formula, space group, experimental value, method, volume per atom [Å³ per atom]
orthorhombic HfAg2CaO4, "Pbcm, orthorhombic", -, r2SCAN, 15.4
orthorhombic TiVO7N, "Pbca, orthorhombic", -, r2SCAN+rVV10, 13.1
orthorhombic IrCo19Y4, "Amm2, orthorhombic", -, r2SCAN, 14.1
monoclinic PdLa2SiO6, "P21/c, monoclinic", -, r2SCAN+rVV10, 14.1
tetragonal Fe3Sc2Si3, "P4/nmm, tetragonal", -, r2SCAN, 14.9
tetragonal HgBeGe2As4, "I-42m, tetragonal", -, r2SCAN, 22.3
cubic Ni3LuH, "Pm-3m, cubic", -, r2SCAN, 11.0
triclinic Ta7Zr2Sc2C9, "P-1, triclinic", -, r2SCAN, 12.7
AgBiTeSe, Pnma, -, r2SCAN+rVV10, 30.2
Hf4NiB, P-6, -, r2SCAN, 17.0
monoclinic MoAl3Si2O10, "Pm, monoclinic", -, r2SCAN, 11.0
hexagonal GaSrO, "P63/mmc, hexagonal", -, r2SCAN, 19.6
CaPt3P2F2, Pc, -, r2SCAN, 15.7
tetragonal Ga2MoSi, "I-4, tetragonal", -, r2SCAN, 17.3
monoclinic Y2Ca2O5, "C2/m, monoclinic", -, r2SCAN, 15.2
rhombohedral Sn2In3As3, "R3m, rhombohedral", -, r2SCAN+rVV10, 29.9
monoclinic Ga2PdO5, "C2/m, monoclinic", -, r2SCAN, 11.3
rhombohedral TaAgBa2O5, "R3, rhombohedral", -, r2SCAN, 16.7
fluorite-type cobalt disilicide, "Fm-3m, cubic", volume = 12.87 Å³/atom (diffraction), PBEsol, 12.5
triclinic SnCa2S4, "P-1, triclinic", -, r2SCAN+rVV10, 23.2
tetragonal Pt6HfSc, "P4/mmm, tetragonal", -, r2SCAN, 15.9
monoclinic NbTaSi2N6, "Cm, monoclinic", -, r2SCAN, 10.8
orthorhombic MgB2C2, "Pnnm, orthorhombic", -, r2SCAN+rVV10, 9.1
triclinic Cu5Ag4O10, "P-1, triclinic", -, SCAN, 12.0